Computed values

Q: What does HSE06+D3 give for cinnabar (mercury sulfide) [P3221] (-0.75% biaxial strain in the (11-20) plane)?
A: The cell volume per atom is 25.1 Å³/atom.
Measurements on unstrained HgS (P3221) find a volume of 23.55 Å³/atom (diffraction).

Q: What does HSE06+D3 give for C2H6Cl2SSe [P21]?
A: The cell volume per atom is 14.5 Å³/atom.
In the lab, it shows a volume of 13.97 Å³/atom (100 K, diffraction).

Q: What does HSE give for ScInO3 [Pmn21] (on the lattice of YScO3)?
A: The CBM effective mass is 0.34 m_e.

Q: What does GGA-PBEsol give for Nb3WSi2C6 [P3m1] (+3% shear strain between [11-20] and [0001]) (remark: doubtful: the average over energy may be far from the value at the Fermi level itself, and can even change the other way)?
A: The density of states N(E) averaged over approximately E_F ± 0.4 eV is 0.446 states/eV per atom.

Q: What does r2SCAN+rVV10 give for cubic potassium manganese chloride?
A: The magnetization M is 0.00 μ_B/atom.

Q: What does PBE+U give for Fe4TiSnO8 [I-4m2]?
A: The ΔH_f is -2.06 eV per atom.

Q: What does SOGGA give for Hf3FeIr2 [P4/mmm] (-1.2% biaxial strain in the (001) plane) (remark: doubtful)?
A: The magnetization M is 0.16 μ_B/atom.

Task: estimate the HSE result for chalcopyrite zinc germanium arsenide (+3% biaxial strain in the (100) plane, other dimensions held).
Answer: calculated band gap E_g 0.58 eV
When unstrained ZnGeAs2 (I-42d) is measured, the band gap is 1.15 eV.